{"formula": "Ag3CdNiSe4", "sg": "P-43m, no. 215", "xc": "PBE", "average volume per atom [Å3/atom]": 25.4}
{"formula": "LuPb2SbO6", "sg": "P4/mmm, no. 123", "xc": "CHGNet 0.3.0 (machine-learned potential)", "average volume per atom [Å3/atom]": 14.6}
{"formula": "Mg2La", "sg": "Cmcm, no. 63", "expt.": "Mg2La (Fd-3m): volume 28.49 Å³/atom (295 K, diffraction)", "xc": "PET-MAD-S 1.6 (machine-learned potential)", "average volume per atom [Å3/atom]": 28.1}
{"formula": "La2TaAsO8", "sg": "Cm, no. 8", "case": "-2% biaxial strain in the (001) plane", "xc": "PBEsol", "average volume per atom [Å3/atom]": 12.5}
{"formula": "rutile-type calcium bromide", "expt.": "CaBr2 (Pnnm): volume 32.74 Å³/atom (diffraction)", "xc": "AM05", "average volume per atom [Å3/atom]": 33.9}
{"formula": "pyrite-type CdS2", "sg": "Pa-3", "xc": "optB88-vdW", "average volume per atom [Å3/atom]": 21.9}
{"formula": "bcc tantalum", "expt.": "volume 18.01 Å³/atom (diffraction)", "xc": "EAM (force field)", "average volume per atom [Å3/atom]": 18.0}
{"formula": "Rb3Na2Br5", "sg": "I4/mmm, no. 139", "xc": "PBE+D3(BJ)", "average volume per atom [Å3/atom]": 36.0}
{"formula": "V2PBr", "sg": "Amm2, no. 38", "case": "at 10 GPa", "xc": "PBE", "remark": "doubtful", "average volume per atom [Å3/atom]": 14.5}
{"formula": "RuCo2Si6", "sg": "P-3m1", "case": "+2% biaxial strain in the (11-20) plane", "xc": "MACE-MPA-0 (machine-learned potential)", "average volume per atom [Å3/atom]": 13.9}
{"formula": "3C-SiC", "sg": "F-43m", "expt.": "volume 10.35 Å³/atom (diffraction)", "xc": "CHGNet 0.3.0 (machine-learned potential)", "average volume per atom [Å3/atom]": 10.5}
{"formula": "Mo5B2Si T2 phase", "expt.": "volume 12.47 Å³/atom (diffraction)", "xc": "PBEsol", "average volume per atom [Å3/atom]": 12.4}
{"formula": "Hf3ZrC2N2", "sg": "Pm, no. 6", "xc": "MACE-MPA-0 (machine-learned potential)", "average volume per atom [Å3/atom]": 12.1}
{"formula": "Pb3HfNb2O9", "sg": "Cmmm", "case": "+1% biaxial strain in the (001) plane", "xc": "PET-OMat-S (machine-learned potential)", "average volume per atom [Å3/atom]": 14.2}
{"formula": "Cu2Ag5In3", "sg": "Pm, no. 6", "xc": "MACE-MPA-0 (machine-learned potential)", "average volume per atom [Å3/atom]": 19.3}
{"formula": "In2Ga3P5", "sg": "R3m, no. 160", "xc": "PBEsol", "average volume per atom [Å3/atom]": 22.2}